Computed values

AgVF6 (R-3, No. 148) / RPA@r2SCAN / formation energy from the elements: -2.2 eV per atom
Mn5Co3Ni6 (Cm, No. 8) / r2SCAN / calculated energy band gap: 0.0 eV
Sc2YAlN4 (Cmm2, No. 35) / HSE06 / calculated energy band gap: 1.4 eV
beta-copper gallium oxide, -1.6% [001] uniaxial strain / PET-OMat-S (machine-learned potential) / volume: 12 A^3/atom [observed: unstrained CuGaO2 (Pna21): volume 11.90 Å³/atom (293 K, diffraction)]
PbTi2HfO6 (Fm-3m), at 8 GPa / PBEsol / spin polarization near EF: 32.57 %
CrAsSe4 (C2/m, No. 12), uud state / rev-vdW-DF2 / nearest-neighbor distance averaged over all atoms: 2.501 angstrom
Ga2In2As3Sb (P3m1, No. 156) / PET-OMat-S (machine-learned potential) / volume: 28 A^3/atom
In5PSb4 (R3m) / LDA / formation energy from the elements: -0.1 eV per atom
Ca2Pt2In (C2/c, No. 15) / r2SCAN+SOC / DOS within ~0.2 eV of EF: 0.334 states/eV per atom
URh2Si2 (P4/nmm, No. 129) / PET-OMat-S (machine-learned potential) (remark: without LO-TO splitting) / highest-frequency Γ mode without LO–TO splitting: 420 cm-1
GaB4NP4 (R3m, No. 160) / SCAN+rVV10 / volume: 12 A^3/atom
H-type lanthanum disilicate (P-1, No. 2) / r2SCAN+SOC / calculated energy band gap: 5.3 eV
W2Mo2CrN5 (P3m1, No. 156), +0.75% [0001] uniaxial strain / GAM / volume: 10 A^3/atom
Ag3PS4 (Pmn21), +6.75% shear strain between [001] and [010] / SCAN+rVV10 / calculated lowest direct bandgap: 1.417 eV [observed: unstrained Ag3PS4 (Pmn21): band gap 2.43 eV (powder, diffuse reflectance)]
IrPt4Ag3 (P3m1, No. 156), biaxially strained by +0.5% in the (0001) plane / PET-OMat-S (machine-learned potential) / strain energy per atom: 0.798 meV per atom / direction-averaged in-plane stress σip (positive for tension): 1.565 GPa
V4ZrC4 (I4/m, No. 87) / PET-MAD-S 1.6 (machine-learned potential) / formation energy from the elements: -0.7 eV per atom
CeLi2Zn3 (P6/mmm, No. 191) / r2SCAN / volume: 17 A^3/atom
Mo4AlGeC2 (P-6m2) / HSE06 (remark: without LO-TO splitting) / highest-frequency Γ mode without LO–TO splitting: 626 cm-1
SrMoAsO2 (P4/mmm, No. 123) / PBEsol / DOS within ~0.2 eV of EF: 0.355 states/eV per atom
GaAlSe3 (Cmc21), -1.2% biaxial strain in the (010) plane / HSE06+D3(BJ) / calculated energy band gap: 2.7 eV
HfAu4Cd (C2/m, No. 12), at the lattice parameters of HfAu4Zn / PBEsol / B0: 196 GPa
TiNi2Si6 (P-3m1, No. 164) / LAK (remark: doubtful: it includes the strain energy of another functional's geometry) / formation energy from the elements: -0.2 eV per atom
C12H6N2O2S (P21/c) / r2SCAN+D3(BJ) / calculated lowest direct bandgap: 2.500 eV
La2NiGa10 (I4/mmm, No. 139), biaxially strained by +3% in the (100) plane / PBEsol (remark: doubtful) / strain energy per atom: 10.77 meV per atom
HgGaBr4 (P-1, No. 2), (001)-plane biaxial strain: +4.5%, cell clamped out of plane / HSE06+D3 / nearest-neighbor distance averaged over all atoms: 2.386 angstrom / minimum first-shell distance around Br: 2.310 angstrom / d_max from Br to its first coordination shell: 2.614 angstrom
Mg2FeH6 (Fm-3m), +2.25% shear strain between [110] and [001] / PBEsol / calculated energy band gap: 1.8 eV
Nb5Pb (Cmmm, No. 65) / BEEF-vdW / DOS within ~0.2 eV of EF: 0.874 states/eV per atom
Gd2Ni8PbGe (Immm, No. 71) / PET-OMat-S (machine-learned potential) / B0: 125 GPa
Al3Ga4N4P3 (Imm2, No. 44), uniaxial ε_[010] = +4.5%, ε⊥ = 0 / r2SCAN+rVV10 (remark: doubtful: the gap is so narrow that the bands may be crossed or inverted) / calculated energy band gap: 0.1 eV
BaAl2ZrO6 (P4/mmm), at 10 GPa / rigid-ion Morse (force field) / volume: 10 A^3/atom
He (Fm-3m), at 4.5 GPa / optB86b-vdW / effective mass of electrons: 0.88 mₑ
RuCo3Ni4Ge4 (P3m1, No. 156) / MACE-MPA-0 (machine-learned potential) / formation energy from the elements: -0.1 eV per atom